Simulation summary

PET-OMat-S (machine-learned potential) gives tetragonal Au3 Rh2 (space group I4/mmm, No. 139) an elastic stiffness c44 of 62.20 GPa, a νH of 0.388, a longitudinal wave velocity of the polycrystalline aggregate of 3.712 km/s, an aggregate shear-wave velocity VS of 1.587 km/s and a Debye characteristic temperature from elastic data of 210.5 K. PET-OMAD-S (machine-learned potential) predicts that rhombohedral In5 Ni6 Sn1 (space group R32, No. 155) ([0001]–[1-100] shear strain: +0.75%) has an energy relative to the unstrained structure of 0.178 meV/atom and a shear stress τ of 0.441 GPa. mBEEF gives NaLi2F3 (space group Immm) a mean atomic volume of 9.7 Å^3/atom. rMS-RPBEl gives Al3BN2As2 (space group P3m1) an average DOS within approximately ±0.2 eV of the Fermi level of 0.094 states/eV per atom. MS2 predicts that orthorhombic Bi1 Cs1 Li4 Rb1 Sb1 (space group Pmm2, No. 25) (pressurized to 2 GPa) has a mean atomic volume of 28.4 Å^3/atom. hybrid DFT (HSE06) gives triclinic Br3 Cl2 I1 Li6 (space group P1, No. 1) (remark: doubtful: it includes the strain energy of another functional's geometry) an excess enthalpy over a mechanical mixture of Imm2 Li3ClI2 and Imm2 Li3ClBr2 of 3.605 meV/atom. DFT (r2SCAN) predicts that monoclinic Ge1 Mg2 O8 Si2 (space group C2, No. 5) has a me* of 0.44 m0. BEEF-vdW predicts that rhombohedral Ca1 N2 Ta1 (space group R-3m, No. 166) has a ΔHf of -1.19 eV per atom. Experimentally, it has a formation enthalpy of -643.7 kJ/mol (powder, high-temperature oxide melt drop solution calorimetry). DFT (r2SCAN) gives tetragonal copper aluminium diselenide (space group P4_2/m, No. 84) (ε_biax = +2.25% in the (001) plane, all other strains zero) a wavenumber of the lowest-lying optical phonon at the Brillouin zone centre (negative if imaginary) of 53.27 cm^-1. MACE-MPA-0 (machine-learned potential) predicts that Fe9SnSi2 (space group Immm) has a shear modulus (VRH average) of 71.43 GPa, a modulus of elasticity (Hill average) of 190.1 GPa, a frequency of the highest optical mode at Γ in the computed cell of 316.8 cm^-1, an excess enthalpy over a mechanical mixture of Fm-3m Fe3Sn and Fm-3m Fe3Si of 12.56 meV/atom, a νH of 0.331 and a longitudinal wave velocity of the polycrystalline aggregate of 6.021 km/s. DFT (PBEsol) predicts that zinc-blende ZnS (under uniaxial strain of +1% in the [001] direction) (remark: without LO-TO splitting) has a maximum zone-center phonon frequency (no LO-TO splitting) of 280 cm^-1. Experiment gives unstrained ZnS (F-43m) a highest zone-centre phonon of 277.5 cm⁻¹ (16 K, Raman scattering). DFT (PBEsol) predicts that monoclinic Ag2 Ba2 Lu2 S5 Se1 (space group Cm, No. 8) (remark: doubtful) has a mean clamped-ion dielectric constant of 7.377 and a direction-averaged n(0) of 2.716. RS-DDH predicts that rhombohedral Ac1 Cs1 S1 Se1 (space group R3m, No. 160) has a theoretical lowest direct band-gap energy E_dir of 4.283 eV. DFT (PBEsol) predicts that tetragonal Cd2 Sn1 Ti1 (space group P4/mmm, No. 123) has a wavenumber of the lowest-lying optical phonon at the Brillouin zone centre (negative if imaginary) of 92.86 cm^-1, a phonon-limited basal-plane resistivity at 300 K of 13.56 μΩ-cm, a phonon-limited electrical resistivity ρc at 300 K of 18.19 μΩ-cm, an electron-phonon interaction constant lambda of 0.221 and an electronic mean free path at T = 300 K of 11.73 nm. DFT-LDA gives cubic C1 Si1 Zr3 (space group Pm-3m, No. 221) a ΔHf of -0.54 eV per atom. DFT (r2SCAN) predicts that monoclinic Hf1 N3 Na1 Zr1 (space group C2/m, No. 12) (remark: doubtful) has a me* of 0.72 m0. HISS gives trigonal As3 In4 N1 (space group P3m1, No. 156) a theoretical energy gap of 0.00 eV. SG4 predicts that tetragonal Ag2 Mg1 Si1 Te4 (space group I-42m, No. 121) (ε_biax = -3% in the (100) plane, all other strains zero) has an energy relative to the unstrained structure of 17.71 meV/atom and a mean in-plane stress (negative in compression) of -3.297 GPa. PET-OMat-S (machine-learned potential) gives trigonal In1 Li1 P1 (space group P-3m1, No. 164) a mean atomic volume of 21.4 Å^3/atom. WC predicts that CdHgSe2 (space group P4/mmm) has a ΔHf of -0.37 eV per atom. DFT (PBEsol) predicts that orthorhombic Ga1 Mg2 N4 P1 (space group Pmn2_1, No. 31) has a shear modulus (VRH average) of 82.48 GPa, a modulus of elasticity (Hill average) of 211.9 GPa, a νH of 0.284, a longitudinal wave velocity of the polycrystalline aggregate of 8.412 km/s and an aggregate shear-wave velocity VS of 4.616 km/s. HSEsol predicts that C2HgN2 (space group I-42d) has a theoretical lowest direct band-gap energy E_dir of 6.160 eV. DFT-LDA gives KNaHgTe2 (space group I-4m2) a mean atomic volume of 30.4 Å^3/atom. mBEEF predicts that monoclinic Cl2 Hg1 O2 Sn1 Sr1 (space group Cm, No. 8) has a me* of 0.95 m0.